Computed values

RuSn2 [#140] was studied in r²SCAN, where its volume equals 20 Å³ per atom. In the lab, RuSn2 (I4/mcm) shows a volume of 19.37 Å³/atom (diffraction).